Simulation summary

## FeUO4 (space group Pca21)
HSE06 results
calculated least direct gap: 1.54 eV
calculated band gap with spin-orbit coupling: 1.32 eV

## Tl2NiPdCl6 (space group Fm-3m)
r2SCAN+U results
calculated least direct gap: 1.02 eV
calculated band gap with spin-orbit coupling: 0.58 eV

## α-alane (aluminum trihydride)
HSE06 results
calculated least direct gap: 3.59 eV
calculated band gap with spin-orbit coupling: 3.46 eV
observed: optical gap = 3.72 eV (powder, UV-vis diffuse reflectance absorption edge)

## InCdIO6 (space group P-31c)
HSE06 results
calculated least direct gap: 3.01 eV
calculated band gap with spin-orbit coupling: 2.86 eV
calculated least direct gap with spin-orbit coupling: 3.01 eV

## NaCrO(PO4) (space group C2/c)
HSE06 results
calculated least direct gap: 1.60 eV

## ScCa2F7 (space group P2_1/c)
HSE06 results
calculated least direct gap: 9.09 eV
calculated band gap with spin-orbit coupling: 9.05 eV

## chromium antimonate (CrSbO4) (space group I4_1md)
HSE06 results
calculated least direct gap: 3.38 eV
calculated band gap with spin-orbit coupling: 2.75 eV

## praseodymium pentaphosphide (PrP5) (space group P2_1/m)
HSE06 results
remark: 4f levels left out
calculated least direct gap: 1.44 eV

## BaNa4Si2Se6 (space group C2)
HSE06 results
calculated least direct gap: 3.61 eV
calculated band gap with spin-orbit coupling: 3.53 eV

## RbAgFeCl5 (space group C2/c)
HSE06 results
calculated least direct gap: 1.88 eV

## SrB2O4 (space group Pbcn)
HSE06 results
calculated least direct gap: 6.94 eV
calculated band gap with spin-orbit coupling: 6.83 eV

## VAg2Rb2Te4 (space group C222)
HSE06 results
calculated least direct gap: 0.86 eV

## NaRb2AsF6 (space group Fm-3m)
HSE06 results
calculated least direct gap: 6.08 eV
calculated band gap with spin-orbit coupling: 5.96 eV

## VBa2H6 (space group Fm-3m)
HSE06 results
calculated least direct gap: 3.05 eV

## Y3ONTe2 (space group Pnma)
r2SCAN results
calculated least direct gap: 1.46 eV
calculated band gap with spin-orbit coupling: 1.37 eV

## Y2ErDyN4 (space group P2/m)
HSE06 results
remark: 4f levels left out
calculated least direct gap: 1.00 eV

## SrO (space group P63/mmc)
HSE06 results
calculated least direct gap: 4.53 eV
calculated band gap with spin-orbit coupling: 4.53 eV
observed: SrO (phase not stated): smallest direct gap = 5.79 eV (2 K, at X); SrO (rocksalt, Fm-3m): band gap = 6.1 eV (powder, O K-edge XES and XAS)

## TlAcSe2 (space group R-3m)
HSE06 results
calculated least direct gap: 2.41 eV
calculated band gap with spin-orbit coupling: 2.24 eV
calculated least direct gap with spin-orbit coupling: 2.24 eV

## C7H18N2 (space group Cmc2_1)
HSE06 results
calculated least direct gap: 6.34 eV
calculated band gap with spin-orbit coupling: 6.11 eV

## VPb2Cl6 (space group R-3)
HSE06 results
calculated least direct gap: 2.54 eV
calculated band gap with spin-orbit coupling: 1.98 eV

## Cs5S2F (space group C2/c)
r2SCAN+rVV10 results
calculated least direct gap: 2.74 eV

## Na3Ho2SbSe6 (space group C2/m)
HSE06 results
remark: 4f levels left out
calculated least direct gap: 3.03 eV
calculated band gap with spin-orbit coupling: 2.75 eV
calculated least direct gap with spin-orbit coupling: 2.89 eV

## C3H10N10O (space group P-1)
HSE06 results
calculated least direct gap: 4.02 eV
calculated band gap with spin-orbit coupling: 4.02 eV

## CaSbO2I (space group P2_1/m)
HSE06 results
calculated least direct gap: 4.27 eV
calculated band gap with spin-orbit coupling: 3.43 eV
calculated least direct gap with spin-orbit coupling: 4.12 eV

## NpMnY2O8 (space group C2/m)
HSE06 results
calculated least direct gap: 2.41 eV
calculated band gap with spin-orbit coupling: 2.35 eV

## Ti2La2O5S2 (space group I4/mmm)
HSE06 results
calculated least direct gap: 2.07 eV
calculated band gap with spin-orbit coupling: 2.00 eV

## GdNa3Cl6 (space group R3)
HSE06 results
calculated least direct gap: 6.59 eV

## PtGe2Te2S2 (space group C2/m)
HSE06 results
calculated least direct gap: 0.92 eV
calculated band gap with spin-orbit coupling: 0.42 eV
calculated least direct gap with spin-orbit coupling: 0.85 eV

## terbium ferroborate (TbFe3(BO3)4) (space group P3_121)
HSE06 results
remark: 4f levels left out
calculated least direct gap: 3.77 eV

## Zn2GeSiAs4 (space group I-42m)
HSE06 results
calculated least direct gap: 0.56 eV
calculated band gap with spin-orbit coupling: 0.34 eV
calculated least direct gap with spin-orbit coupling: 0.46 eV

## Li2ReCl6 (space group Pnnm)
HSE06 results
calculated least direct gap: 3.05 eV

## NbHTeS (space group R3m)
HSE06 results
calculated least direct gap: 2.50 eV
calculated band gap with spin-orbit coupling: 1.51 eV
calculated least direct gap with spin-orbit coupling: 2.40 eV